1. Ga2NiO4 (I4/mmm): PET-OMat-S (machine-learned potential) (remark: without LO-TO splitting) ω_max(Γ) 747 cm^-1
2. Al4P2AsSb (R3m): MACE-MPA-0+D3(BJ) (machine-learned potential) (remark: without LO-TO splitting) ω_max(Γ) 459 cm^-1
3. breithauptite (NiSb) (P6_3/mmc): r2SCAN meta-GGA (remark: without LO-TO splitting) ω_max(Γ) 257 cm^-1
4. AgBr (Fm-3m), keeping the AgCl lattice: revPBE+D3(BJ) (remark: without LO-TO splitting) ω_max(Γ) 138 cm^-1; vs lab value: unstrained AgBr (Fm-3m): highest zone-centre phonon = 79 cm⁻¹ (290 K, far-infrared reflection)
5. zinc-blende BP (F-43m): DFT (PBE) (remark: without LO-TO splitting) ω_max(Γ) 800 cm^-1; vs lab value: highest zone-centre phonon = 794 cm⁻¹ (zinc blende, 300 K, Raman scattering)
6. vacancy-ordered double perovskite Cl6Cs2Pt (Fm-3m), biaxial ε_∥ = -1.5%, (001) plane: DFT (PBEsol) (remark: without LO-TO splitting) ω_max(Γ) 334 cm^-1; vs lab value: unstrained Cl6Cs2Pt (Fm-3m): highest zone-centre phonon = 335 cm⁻¹ (powder, Raman)
7. Ga2NP (P3m1): DFT (PBE) (remark: without LO-TO splitting) ω_max(Γ) 544 cm^-1
8. ordered Cd0.5Hg0.5I2 (C2/m): PET-MAD-S 1.6+D3(BJ) (machine-learned potential) (remark: without LO-TO splitting) ω_max(Γ) 130 cm^-1
9. Se2Ti (P4_2/nmc), at 8 GPa: PET-MAD-S 1.6 (machine-learned potential) (remark: without LO-TO splitting) ω_max(Γ) 283 cm^-1
10. CuAu-I ordered In0.5Ga0.5As (P-4m2): PBE+D3(BJ) (remark: without LO-TO splitting) ω_max(Γ) 243 cm^-1
11. Al2GaN4Y (P3m1): r2SCAN meta-GGA (remark: without LO-TO splitting) ω_max(Γ) 813 cm^-1
12. GeSiW (Pmc2_1): PET-OMAD-S (machine-learned potential) (remark: without LO-TO splitting) ω_max(Γ) 435 cm^-1
13. Cr2N2NbTi (P4mm): PET-OMat-S (machine-learned potential) (remark: without LO-TO splitting) ω_max(Γ) 584 cm^-1
14. half-Heusler FeSbTa (F-43m), -3% strain applied along the [110] axis: DFT (PBE) (remark: without LO-TO splitting) ω_max(Γ) 282 cm^-1
15. perovskite CdCsF3: PET-MAD-S 1.6+D3(BJ) (machine-learned potential) (remark: without LO-TO splitting) ω_max(Γ) 390 cm^-1
16. NbPtTe4 (P2/m): PBE+D3(BJ) (remark: without LO-TO splitting) ω_max(Γ) 213 cm^-1